Simulation summary

r²SCAN run on Mn2V3Ge3O (space group No. 193) finished: volume = 12.8 Å³ per atom
r²SCAN run on Tb3HO4 (space group No. 187) finished: density = 8.21 g/cm³
r²SCAN run on LaCo2 (space group R3m) finished: volume = 16.7 Å³ per atom
r2SCAN+rVV10 run on K2SnBi2 (space group Ibam) finished: net magnetic moment = 0.00 μB per atom
r2SCAN+D4 run on BiCl3 (space group Cmc21) finished: volume = 26.6 Å³ per atom [experiment: BiCl3 (Pna21): volume = 27.58 Å³/atom (diffraction)]
GGA-PBE run on ReSc3C4 (space group No. 71) finished: net magnetic moment = 0.00 μB per atom
r²SCAN run on Fe2MgP2 (space group No. 139) finished: density = 5.12 g/cm³, cohesive energy = 4.01 eV/atom, states at Fermi level = 0.416 per eV per atom
r²SCAN run on WLaBaRbO6 (space group No. 216) finished: density = 6.65 g/cm³, energy above competing phases = 33 meV/atom, cohesive energy = 6.07 eV/atom
r²SCAN run on Mn3Ca2Si5N10 (space group No. 1) finished: formation energy = -1.13 eV per atom
r2SCAN+U run on γ-Fe2SiO4 finished: net magnetic moment = 0.00 μB per atom
r²SCAN run on Yb2BO3F (space group No. 38) finished: largest atomic moment = 0.06 μB, magnetisation = 0.01 T, size of the spin polarisation at Fermi level = 66 %
HSE run on ZrCs2I6 (space group No. 225) finished: theoretical band gap = 2.59 eV
r2SCAN+rVV10 run on TaNCl (space group No. 59) finished: exfoliation energy = 16.2 meV/Å²
r²SCAN run on TlAsS2 (space group P21/c) finished: net magnetic moment = 0.00 μB per atom
DD-r2SCANH with spin-orbit coupling run on In2MgTe4 (space group No. 82) finished: excess of the least direct gap over the band gap by DD-r2SCANH = 0.00 eV
r2SCAN0 run on cubic perovskite CsCaCl3 (space group Pm-3m) finished: theoretical band gap = 7.89 eV
r2SCAN+U run on Rb3NiO2(O2)2 (space group C2) finished: formation energy = -1.05 eV per atom
HSE run on CdHg4O4 (space group No. 12) finished: theoretical band gap = 1.30 eV
r2SCAN+U run on β-Fe2O5P finished: largest atomic moment = 3.81 μB, magnetisation = 0.00 T, size of the spin polarisation at Fermi level = 0.0 % [experiment: Fe2O5P (Pnma): ordered moment = 4.22 μB (for Fe, the larger of two iron sites, at 12.1 K)]
r²SCAN run on GaSc2N3 (space group No. 36) finished: theoretical least direct gap = 1.42 eV
r2SCAN, from the elastic constants run on Rh2SrAs2 (space group No. 154) finished: longitudinal sound speed of a polycrystal = 4.64 km/s, shear sound speed of a polycrystal = 2.32 km/s, Debye temperature from the elastic constants = 281 K
r²SCAN run on Ni3LiB2 (space group No. 180) finished: bulk modulus = 195 GPa
GGA-PBE run on NiFeSi2 (space group No. 4) finished: density = 6.38 g/cm³, energy above competing phases = -24 meV/atom, cohesive energy = 5.23 eV/atom, states at Fermi level = 0.10 per eV per atom
r²SCAN run on LiNaCO3 (space group No. 174) finished: volume = 10.7 Å³ per atom [experiment: LiNaCO3 (P1): volume = 10.78 Å³/atom (295 K, diffraction)]
r²SCAN run on Na6Si2O7 (space group No. 1) finished: formation energy = -2.35 eV per atom [experiment: Na6Si2O7 (phase not stated): formation enthalpy = -3632 kJ/mol (298 K)]
r2SCAN+D4 run on IrO2F3 (space group C2/m) finished: density = 5.61 g/cm³, energy above competing phases = 173 meV/atom
r²SCAN run on GaPd2Y (space group No. 62) finished: density = 8.47 g/cm³, energy above competing phases = -14 meV/atom, cohesive energy = 4.71 eV/atom, states at Fermi level = 0.57 per eV per atom
r2SCAN+D4 run on Al2O3 (space group Fdd2) finished: net magnetic moment = 0.00 μB per atom
r²SCAN run on ZrLiKF6 (space group No. 129) finished: theoretical least direct gap = 7.49 eV
r2SCAN+rVV10 run on LiKN (space group No. 139), no spin finished: volume = 13.8 Å³ per atom
r2SCAN+U+rVV10 run on MnCsCl4 (space group No. 63) finished: density = 3.08 g/cm³, states at Fermi level = 0.099 per eV per atom
HSE run on LaSbTe (space group No. 62) finished: theoretical least direct gap = 0.82 eV